First-principles data

Q: What does DFT (LDA) give for rhombohedral potassium niobium oxide (R3m, no. 160) (under biaxial strain of -1.5% in the (11-20) plane)?
A: The volume is 12 Å³ per atom.
When unstrained KNbO3 (P4mm) is measured, the volume is 12.98 Å³/atom (diffraction).